First-principles data

WSiO5 in P4/n by r2SCAN => magnetic moment per atom 0.0 Bohr magnetons per atom
GaAsHI in P3m1 by DD-r2SCANH with spin-orbit coupling => Eg^dir − Eg (DD-r2SCANH) 0.00 eV
MoRe2B6 in Cmcm by time-dependent LDA => position of the main maximum of −Im(1/ε) in TD-DFT 26.6 eV
AlS₂ in R3m by rev-vdW-DF2 => formation enthalpy -0.6 eV atom⁻¹
RbSb2O4(PO4) in C2/c by r2SCAN => modulus of rigidity 56 GPa, elastic modulus (E) 140 GPa
Sr₃CaMn₂O₈ in P4mm by r2SCAN+U => theoretical minimum direct band gap 1.25 eV, theoretical band-gap energy (incl. SOC) 1.25 eV
ZnNi₃O₄ in Pm3̄m, temperature: 300 by Boltzmann equation in r2SCAN+U (remark: without scattering by spins) => κl,avg at T = 300 K from r²SCAN+U 28.7 W/m·K, smallest principal value of the lattice thermal conductivity tensor at 300 K from the Boltzmann transport equation with r²SCAN+U 28.66 W/m·K, lattice thermal conductivity anisotropy κ_max/κ_min at 300 K (r2SCAN+U, BTE) 1.00
bixbyite In2O3 in Ia-3 by r2SCAN => mean atomic volume 13 Å³/atom [experimental value: volume = 12.94 Å³/atom (diffraction)]
Cu₄CdZnO₈ in P2/c by r2SCAN => ρ_calc 6.56 g/cm3, E_compound − E_competing phases 46 meV per atom, cohesive energy 3.77 eV atom⁻¹
CaHgO₂ in R3̄m by r2SCAN => ρ_calc 6.56 g/cm3, cohesive energy 3.98 eV atom⁻¹
Y₂ScIrS₆ in P2₁/c by HSE06 => theoretical minimum direct band gap 1.97 eV, theoretical band-gap energy (incl. SOC) 1.80 eV
Mg₂VCO₂ in I4/mmm by r2SCAN => bulk modulus B0 198 GPa